At the r2SCAN+SOC level, Mg2Cd4Zn4TeS9 (space group R3m) (middle pair) (remark: doubtful: it includes the strain energy of another functional's geometry) shows an energy change ΔE on forming the pair from isolated defects of -1.034 eV.
At the revPBE+D3(BJ) level, KAlGeO4 (space group P63) shows a directionally averaged hole effective mass (harmonic mean) of 2.316 m_0.
At the PBE level, Sn substituting for In (site 2 of 6) in In8TeSeS6 (space group Cm) (6.25% Sn) shows an a-axis lattice constant of 9.536 Å, a cell length b of 8.185 Å, a unit cell dimension c of 12.00 Å, a ⟨d<sub>NN</sub>⟩ (dopant site, 4-fold coordination) of 2.828 Å and a lattice volume change on a per-atom basis of -3.139 %.
At the HSE06@PBE level, the (010) surface of ordered Ge<sub>0.25</sub>Si<sub>0.75</sub> (space group Pmc2<sub>1</sub>) (H-passivated thin film, t = 13.4 Å) shows a theoretical smallest direct gap of 1.324 eV.
According to PBE, Hf<sub>2</sub>N<sub>2</sub>S (space group P6<sub>3</sub>/mmc) has an incompressibility of 171 GPa.
At the PBEsol level, the (110) surface of fluorite CdF<sub>2</sub> (space group Fm-3m) (d<sub>slab</sub> = 9.7 Å) (remark: doubtful: it includes the strain energy of another functional's geometry) shows a γ<sub>surf</sub> of 0.6 J m-2.
According to PBEsol, a Sn-for-Mg substitution in AgMg<sub>2</sub> (space group I4/mmm) (1 in every 18 substituted) (remark: doubtful) has a density of electronic states g(E) within roughly 0.4 eV on either side of the Fermi level of 0.278 states/eV per atom.
At the PBE+D4 level, a neutral Cs antisite on the Au site in AuCsSe (space group Cmcm) (supercell size: 24 atoms, reference: pure elements) (remark: doubtful: it includes the strain energy of another functional's geometry) shows a formation energy E<sub>f</sub> of -0.6 eV.
According to vdW-DF-C09, the (0001) surface of 4H-Ge (space group P63/mmc) (13.1 Å film, hydrogen-capped) has a conduction band minimum below the vacuum level of 4.0 eV.
At the PBE level, a 2D sheet of 1T-PtSe<sub>2</sub> (space group P-3m1) (2 ML) shows an E<sub>vac</sub> − E<sub>VBM</sub> of 4.7 eV.
According to PBEsol, the (010) surface of orthorhombic PtSi (d<sub>slab</sub> = 7.3 Å) has a work function Φ of 4.9 eV. Experimentally, PtSi (Pnma) has a work function of 5.4 eV (300 K).
At the r2SCAN level, the neutral Mg vacancy (next to 10 Mg and 2 Sb) in AgMg<sub>14</sub>Sb (space group P-6m2) (32-atom supercell) shows a density of electronic states g(E) within roughly 0.4 eV on either side of the Fermi level of 0.387 states/eV per atom.
At the PBEsol level, the (110) surface of LaLuN2 (space group P4/mmm) (12.4 Å film) (remark: doubtful: the k-points may have missed a band edge, or a crossing of bands) shows an E<sub>vac</sub> − E<sub>VBM</sub> of 2.3 eV.
According to PBE, a Ca-for-Sr substitution in PtSiSr (space group P2<sub>1</sub>3) (Ca doping level: 25%) has an a-axis lattice constant of 6.518 Å, a ⟨d<sub>NN</sub>⟩ (dopant site, 20-fold coordination) of 3.646 Å and a lattice volume change on a per-atom basis of -1.749 %.
At the r2SCAN+D3(BJ) level, a Se-for-I substitution in AgIO<sub>4</sub> (space group I-42m) (1 in every 4 substituted) (remark: doubtful) shows a substitutional energy of -1.3 eV.
At the r2SCAN level, the (001) surface of scheelite GeO<sub>4</sub>Zr (d<sub>slab</sub> = 7.9 Å) shows a γ<sub>surf</sub> of 1.1 J m-2.
At the PET-MAD-S 1.6+D3(BJ) (machine-learned potential) level, Cd3HgS4 (space group Pm) shows a formation energy per atom of -0.7 eV/atom.
According to PW91, the (111) surface of antifluorite GeMg<sub>2</sub> (space group Fm-3m) (d<sub>slab</sub> = 14.8 Å) has a conduction band minimum below the vacuum level of 2.9 eV.
According to SevenNet-l3i5 (machine-learned potential), ordered In<sub>0.625</sub>Al<sub>0.25</sub>Ga<sub>0.125</sub>P<sub>0.375</sub>Sb<sub>0.625</sub> (space group Pm) has a polycrystalline longitudinal elastic wave velocity v<sub>l</sub> of 3.879 km s⁻¹, a transverse elastic wave velocity in the polycrystal of 2.030 km s⁻¹ and a Debye temperature derived from elastic moduli of 217.3 K.
At the r2SCAN level, B1 PbS shows a volume of 26 Å³/atom. In the lab, it shows a volume of 25.91 Å³/atom (150 K, diffraction).
According to PBE, V substituting for Mo (3-fold site) in Ta3Mo3C4Si2 (space group P-3m1) (11.1% V) has an a-axis lattice constant of 3.124 Å, a unit cell dimension c of 17.66 Å, a ⟨d<sub>NN</sub>⟩ (dopant site, 3-fold coordination) of 2.053 Å and a lattice volume change on a per-atom basis of -0.564 %.
According to PBEsol, the (111) surface of Si-I (H-passivated thin film, t = 12.6 Å) has an E<sub>vac</sub> − E<sub>VBM</sub> of 4.7 eV.
At the MACE-MPA-0 (machine-learned potential) level, MnNbSi2 (space group P21) shows a volume of 14 Å³/atom.
At the LDA level, the (11-20) surface of PbSSeZn (space group P3m1) (d<sub>slab</sub> = 3.9 Å) (remark: doubtful: the cells may differ in a second way, such as a distortion that only some of them made, so their differences needn't come from the stated change) shows a mean NN distance of 2.374 Å, a slab thickness between the outermost nuclei of 2.396 Å and a minimum distance between any two atoms of 2.223 Å.